Computed values

| formula | space group | system | measured | theory | remark | result |
|---|---|---|---|---|---|---|
| LiIn | Pm-3m | on the lattice of LiAg | - | GGA-PBEsol | - | electron-phonon coupling strength λ 0.295; electron mean free path λ (300 K) 21.45 nm |
| fluorite-type LaH2 | Fm-3m | - | - | GGA-PBEsol | - | electron-phonon coupling strength λ 0.197; electron mean free path λ (300 K) 10.53 nm |
| rock-salt ZrN | Fm-3m | under 16 GPa pressure | ZrN (Fm-3m) at ambient pressure: electron–phonon coupling constant 0.67 | r²SCAN | - | electron-phonon coupling strength λ 0.752; electron mean free path λ (300 K) 5.896 nm |
| AuCu3-type ScIn3 | - | - | - | GGA-PBEsol | - | electron-phonon coupling strength λ 0.505; electron mean free path λ (300 K) 8.300 nm |
| Al | - | -1% [110] uniaxial strain | unstrained Al (fcc, Fm-3m): electron–phonon coupling constant 0.42 (proximity tunnelling spectroscopy) | r²SCAN | - | electron-phonon coupling strength λ 0.365; electron mean free path λ (300 K) 28.03 nm |
| rock-salt ScS | - | under 8 GPa pressure | ScS (rocksalt, Fm-3m) at ambient pressure: electron–phonon coupling constant 0.61 (ceramic, by McMillan's formula, specific heat with McMillan formula) | r²SCAN | - | electron-phonon coupling strength λ 0.689; electron mean free path λ (300 K) 3.820 nm |
| TiN | - | - | - | GGA-PBEsol | - | electron-phonon coupling strength λ 0.671; electron mean free path λ (300 K) 4.350 nm |
| fcc Ca | Fm-3m | under 0.5 GPa pressure | - | r²SCAN | - | electron-phonon coupling strength λ 0.128; electron mean free path λ (300 K) 22.94 nm |
| Mo | Im-3m | - | electron–phonon coupling constant 0.41 (bcc) | GGA-PBEsol | - | electron-phonon coupling strength λ 0.431; electron mean free path λ (300 K) 12.70 nm |
| C15 LaNi2 | - | - | - | GGA-PBEsol | - | electron-phonon coupling strength λ 0.327; electron mean free path λ (300 K) 5.083 nm |
| TiWAlC | P-6m2 | - | - | GGA-PBEsol | doubtful: the k-mesh, or the interpolation on it, may be too coarse | electron-phonon coupling strength λ 0.478 |
| Ag3Sn | Pm-3m | - | - | GGA-PBEsol | - | electron-phonon coupling strength λ 0.374; electron mean free path λ (300 K) 13.35 nm |
| α-Ta | - | under 4.5 GPa pressure | Ta (Im-3m) at ambient pressure: electron–phonon coupling constant 0.65 | GGA-PBEsol | - | electron-phonon coupling strength λ 0.912; electron mean free path λ (300 K) 3.926 nm |
| Au | - | under 2 GPa pressure | Au (Fm-3m) at ambient pressure: electron–phonon coupling constant 0.13 (femtosecond pump-probe reflectivity) | r²SCAN | - | electron-phonon coupling strength λ 0.192; electron mean free path λ (300 K) 33.24 nm |
| Hf | Fm-3m | - | Hf (P63/mmc): electron–phonon coupling constant 0.34 (empirical, from tunnelling, Tc and specific heat) | r²SCAN | - | electron-phonon coupling strength λ 0.988; electron mean free path λ (300 K) 2.595 nm |
| B2 MgLa | Pm-3m | - | - | r²SCAN | - | electron-phonon coupling strength λ 0.630; electron mean free path λ (300 K) 2.915 nm |
| L12 MgAg3 | Pm-3m | - | - | GGA-PBEsol | - | electron-phonon coupling strength λ 0.179; electron mean free path λ (300 K) 29.22 nm |
| AuAl2 | Fm-3m | on the lattice of AuIn2 | - | GGA-PBEsol | - | electron-phonon coupling strength λ 0.704; electron mean free path λ (300 K) 7.611 nm |
| bcc V | - | under 12 GPa pressure | V (bcc, Im-3m) at ambient pressure: electron–phonon coupling constant 0.6 | r²SCAN | doubtful | electron-phonon coupling strength λ 1.704 |
| CrB-type NbB | - | +2.25% shear deformation between [010] and [001] | - | GGA-PBEsol | - | electron-phonon coupling strength λ 0.232; electron mean free path λ (300 K) 16.83 nm |
| C15 ZrMo2 | - | under 5 GPa pressure | - | GGA-PBEsol | - | electron-phonon coupling strength λ 0.293; electron mean free path λ (300 K) 9.710 nm |
| alpha′-Ag3In | Pm-3m | - | - | GGA-PBEsol | - | electron-phonon coupling strength λ 0.299; electron mean free path λ (300 K) 18.68 nm |
| NaTl-type LiZn | Fd-3m | - | - | GGA-PBEsol | - | electron-phonon coupling strength λ 0.422; electron mean free path λ (300 K) 11.91 nm |
| AlCu3 | Pmmm | fixed NiCu3 cell | - | GGA-PBEsol | - | electron-phonon coupling strength λ 0.210; electron mean free path λ (300 K) 24.66 nm |